Simulation summary

RuMoN2 [P63/mmc] | GGA-PBEsol | bulk modulus 358 GPa
Al2PAs [P3m1], (11-20) surface, 7.9 Å film | GGA-PBE (remark: doubtful: it includes the strain energy of another functional's geometry) | surface energy 0.70 J/m²
(10-10)-oriented hexagonal GaP surface, 9.9 Å film | GGA-PBE | ionization potential 5.21 eV [experimental value: GaP (F-43m): ionisation energy = 5.83 eV (photothreshold)]
(010)-oriented Ti3HfN4 surface [C2/m], 4.6 Å film | r²SCAN | work function 3.21 eV
NbNiAl2 [I-4m2], (100) surface, 3.8 Å film | GGA-PBE | mean distance to the nearest neighbour 2.538 Å | distance between the film's outermost nuclei 2.754 Å | shortest distance between two atoms 2.487 Å
Al2ScYO6 [Imm2] | mBJ | calculated band gap 4.95 eV
1T-HfS2 [P-3m1], Bi atom occupying a Hf lattice site, 1 in 9 | optB88-vdW | calculated widest gap near the Fermi level 1.043 eV | calculated gap between filled and empty levels 0.000 eV [experimental value: undoped HfS2 (1T octahedral layered, P-3m1): band gap = 1.96 eV]
MoWS2Se2 [P-6m2], N atom occupying a S lattice site, 1 in 8 | PBE+D3(BJ) | lattice constant a 3.197 Å | lattice constant c 12.40 Å | mean distance from the doped site to its 3 nearest neighbours 2.026 Å | change in volume per atom -1.295 %
VNbO4 [P21/c], (010) surface, 9.4 Å film | r²SCAN+D3(BJ) (remark: doubtful: it includes the strain energy of another functional's geometry) | surface energy 1.34 J/m²
Nb2TaZrN4 [P3m1], Sb atom occupying a Nb lattice site (site 1 of 2), under -2.4% of biaxial strain in the (0001) plane, 1 in 8 | DFT-LDA | density of states within about 0.4 eV of the Fermi level 0.242 states/eV per atom
(010)-oriented NbTaTiC3 surface [Imm2], 4.4 Å film | GGA-PBEsol | calculated band gap 0.00 eV
Sb4S3Te3 [Cm], isolated sheet, 1 layer | PBE+D3(BJ) (remark: doubtful) | ionization potential 5.81 eV
Al5P2As3 [R3m] | RPBE | calculated band gap 1.44 eV
Sb2S3 [Pnma], isolated sheet, 1 layer | HSE06@PBE | ionization potential 5.72 eV
CdI2 [R-3m], isolated sheet, 3 layers | PBE+D3 | ionization potential 6.23 eV
Bi2Sb2S3Se3 [Cm], As atom occupying a Se lattice site (site 1 of 3), 1 in 9 | PBE+D3(BJ) | substitution energy 1.32 eV
(11-20)-oriented CuNiRu2 surface [R-3m], 5.2 Å film | GGA-PBEsol | mean distance to the nearest neighbour 2.460 Å | distance between the film's outermost nuclei 3.706 Å | shortest distance between two atoms 2.431 Å
monoclinic HfO2 [P21/c], neutral O-site vacancy (4-fold site), 24-atom cell | PBE0 | calculated gap between filled and empty levels 3.103 eV
Ti2NiCoO6 [R3] | GGA-PBEsol (remark: not the ground state) | largest spin moment on one atom 2.381 μB | energy of mixing from CoTiO3 and NiTiO3 in the R-3 structure 14.26 meV/atom
V2Ru3Zr3Si [P-6] | PW91 (remark: doubtful: it includes the strain energy of another functional's geometry) | energy of mixing from ZrRuSi and ZrRuV in the P-62m structure 25.97 meV/atom
InBPSb [P3m1] | PET-OMat-S+D3(BJ) (machine-learned potential) (remark: without LO-TO splitting) | highest zone-center phonon frequency 655 cm⁻¹
(11-20)-oriented SnZnLi3 surface [R3m], 9.1 Å film | GGA-PBEsol | density of states within about 0.2 eV of the Fermi level 0.247 states/eV per atom
Al3CuTi [P3m1] | GGA-PBEsol | lattice constant a 4.166 Å | lattice constant c 5.406 Å
InSc2Y2N5 [C2/m] | GGA-PBE | lattice constant a 10.94 Å | lattice constant b 3.339 Å | lattice constant c 8.193 Å | density 5.724 g/cm³ | mean distance to the nearest neighbour 2.304 Å | β of the conventional cell 118.7 °
Sn3SrBa2O9 [P-3m1] | r²SCAN | mean electron effective mass 0.20 electron masses
WGeSi [Cm], Ga atom occupying a Si lattice site (next to 5 Ge and 5 W), 1 in 12 | r²SCAN | substitution energy 0.23 eV
RuTiSrBaO6 [P4mm] | GGA-PBE | net magnetic moment 0.07 μB per atom
Fe2P-type Pt2Ge [P-62m], (10-10) surface, 11.7 Å film | SCAN (remark: doubtful: it includes the strain energy of another functional's geometry) | surface energy 1.53 J/m²
Rh, film with its surfaces parallel to the (111) planes, about 9 Å thick, with Pt for the outermost Rh | WC | density of states within about 0.2 eV of the Fermi level 1.596 states/eV per atom
2H-SnS2 [P-3m1], isolated sheet, 1 layer | r²SCAN | ionization potential 7.11 eV [experimental value: SnS2 (P-3m1): ionisation energy = 6.44 eV (single crystal, 300 K, slight surface contamination, possible band bending, XPS)]
wurtzite AlSb [P63mc], (11-20) surface, 8.7 Å film | GGA-PBEsol | electron affinity 3.86 eV [experimental value: AlSb (F-43m): electron affinity = 3.64 eV]
(11-20)-oriented HgCd2S2Se surface [P3m1], 6.4 Å film | MS2 | electron affinity 4.33 eV